When cubic Cr₄CN₃ (No. 221) (at 7.5 gigapascals) is calculated with GGA-PBEsol, the cell length a is 4.012 Å, the volumetric mass density is 6.739 g/cm³, the ⟨dNN⟩ is 2.006 Å and the mean Cr-site bond distance (CN = 6) is 2.006 Å.
We ran MACE-MPA-0 (machine-learned potential) on trigonal manganese platinum telluride MnPtTe₂ (No. 164) (+1.5% uniaxial strain parallel to [112̄0]) and found that its V/N is 22.9 Å3/atom.
When cubic BaZrO₃ is calculated with r²SCAN, the volumetric mass density is 6.176 g/cm³, the ⟨dNN⟩ is 2.277 Å, the cell length a is 4.205 Å and the mean Ba-site bond distance (CN = 12) is 2.973 Å. Measurements on BaZrO3 (Pm-3m) find a density of 6.26 g/cm³ (cubic, theoretical (X-ray) density) and a = 4.192 Å (cubic perovskite, powder, 300 K, X-ray diffraction).
When trigonal LiNbO₃ is calculated with GGA-PBE (remark: doubtful), the me* is 1.12 mₑ.
When Al5BN3P3 (Cm) (at 3 GPa) is calculated with GGA-PBE (remark: doubtful), the DOS near EF (about ±0.4 eV) is 0.074 states/eV per atom.
When rhombohedral aluminum hafnium zirconium carbide Al₄HfZrC₅ (No. 160) (ε_biax = +2.4% in the (0001) plane) is calculated with GGA-PBEsol, the cell length a is 3.401 Å, the lattice constant c is 40.33 Å, the volumetric mass density is 5.398 g/cm³, the ⟨dNN⟩ is 2.101 Å, the d_min(Zr–first shell) is 2.376 Å and the largest Zr–ligand distance in the first coordination shell is 2.390 Å.
When orthorhombic MgZnP₂C₂ (No. 25) is calculated with GGA-PBE (remark: doubtful), the DOS near EF (about ±0.2 eV) is 0.239 states/eV per atom.
We ran B3LYP on hexagonal MoSSe (No. 187) (at 2 gigapascals) and found that its calculated band-gap energy is 1.51 eV. As measured, MoSSe (P3m1) has a band gap of 1.96 eV (film, 1 layer, 13 K, scanning tunnelling spectroscopy).
When rock salt YAs (No. 225) is calculated with GGA-PBE, the bulk modulus K is 79 GPa.
When double perovskite Sr₂MgWO₆ (No. 87) is calculated with GGA-PBE (remark: doubtful), the directional harmonic mean hole mass ⟨1/mh*⟩⁻¹ is 1.899 mₑ.
We ran B3PW91 on rhombohedral lead tin telluride PbSnTe₂ (No. 166) and found that its calculated minimum direct band gap is 0.878 eV.
We ran MACE-MPA-0 (machine-learned potential) on Co3Au3Al2 (Fmmm) and found that its Voigt–Reuss–Hill shear modulus is 57.06 GPa and its Young's modulus (Voigt–Reuss–Hill average) is 151.9 GPa.